Calculated properties

HSE06 run on NiAlF6 [R-3] (remark: doubtful: the run may have ended in a false, metastable or unconverged electronic or spin state) finished: largest atomic spin magnetic moment = 0.928 μ_B
HSE06 run on half-Heusler ErNiSb [F-43m], +2% biaxial strain in the (110) plane finished: largest atomic spin magnetic moment = 3.018 μ_B, elastic strain energy = 9.920 meV atom⁻¹, mean in-plane stress (negative in compression) = 3.697 GPa
HSE06 run on Sr2Fe2O5 [Pbcm], +1.6% uniaxial strain along [010] finished: largest atomic spin magnetic moment = 4.161 μ_B; vs lab value: unstrained Sr2Fe2O5 (Pnma): ordered moment 4.5 μB (for Fe, 77 K)
PBEsol run on potassium iron oxide K₂FeO₄ [No. 63] finished: largest atomic spin magnetic moment = 1.252 μ_B
MS-PBEl run on Fe-Ga-Tl compound Fe₃GaTl₂ [No. 123] finished: largest atomic spin magnetic moment = 2.561 μ_B
PBEsol run on manganese telluride MnTe [No. 119] finished: largest atomic spin magnetic moment = 4.118 μ_B; vs lab value: MnTe (NiAs type, P63/mmc): ordered moment 5 μB (for Mn)
PBEsol run on cesium rubidium nickel fluoride CsRbNiF₅ [No. 44] finished: largest atomic spin magnetic moment = 0.709 μ_B
PBEsol run on Ba₂MnB₂O₆ [No. 12], spins alternating (110) planes finished: largest atomic spin magnetic moment = 4.100 μ_B, ΔE vs. FM start = -14.28 meV per Mn atom
PBEsol run on MnBO3 [R-3c], on the lattice of YbBO3 finished: largest atomic spin magnetic moment = 3.960 μ_B
HSE06 run on BaFeS₂O₈ [No. 164], -1.5% uniaxial strain along [0001] finished: largest atomic spin magnetic moment = 3.647 μ_B, elastic strain energy = 0.607 meV atom⁻¹, σ (uniaxial, tension positive) = -0.885 GPa
rSCAN run on Tl2MnGeTe4 [I-42m] finished: largest atomic spin magnetic moment = 4.269 μ_B
r²SCAN run on beryllium manganese telluride BeMn₃Te₄ [No. 115], +0.75% uniaxial strain along [110] finished: largest atomic spin magnetic moment = 4.363 μ_B, elastic strain energy = 0.136 meV atom⁻¹, σ (uniaxial, tension positive) = 0.203 GPa
M06-SX run on HNiOCl [Cm], spins up-up-down finished: largest atomic spin magnetic moment = 1.719 μ_B, total energy relative to the ferromagnetically initialised calculation = 3.909 meV per Ni atom
HSE06 run on Mn3S2Te [P63mc], on the lattice of Mg3S2Te finished: largest atomic spin magnetic moment = 4.567 μ_B
PBEsol run on BaRhBiO6 [P-31c] finished: largest atomic spin magnetic moment = 0.994 μ_B
HISS run on SnReS4 [C2/m] finished: largest atomic spin magnetic moment = 2.147 μ_B
r2SCAN+D3(BJ) run on O [P42/mnm], at 4 GPa finished: largest atomic spin magnetic moment = 0.831 μ_B, median optical transition energy = 15.15 eV
HSE06 run on TiMoVO6 [P-31c] finished: largest atomic spin magnetic moment = 1.729 μ_B
SCAN run on alpha-MnSO₄, -3.6% biaxial strain in the (001) plane finished: largest atomic spin magnetic moment = 4.597 μ_B; vs lab value: unstrained MnSO4 (Cmcm): ordered moment 4.8 μB (for Mn, 4.2 K, neutron powder diffraction)
LDA run on copper nickel oxide Cu₂NiO₂ [No. 15], spins parallel finished: largest atomic spin magnetic moment = 1.289 μ_B
MN15 run on Sr2NiF6 [P-3m1] finished: largest atomic spin magnetic moment = 1.752 μ_B
LDA run on MgCu2Cl6 [C2/m] (remark: doubtful: the run may have ended in a false, metastable or unconverged electronic or spin state) finished: largest atomic spin magnetic moment = 0.000 μ_B
PBEsol run on Na₆CrFeSi₂C₂O₁₄ [No. 6], +2.25% shear strain between [010] and [100] (remark: not the ground state) finished: largest atomic spin magnetic moment = 3.848 μ_B, elastic strain energy = 0.579 meV atom⁻¹, shear stress = 0.715 GPa
PBEsol run on lithium neptunium sulfide Li₃NpS₄ [No. 69] (remark: doubtful) finished: largest atomic spin magnetic moment = 2.184 μ_B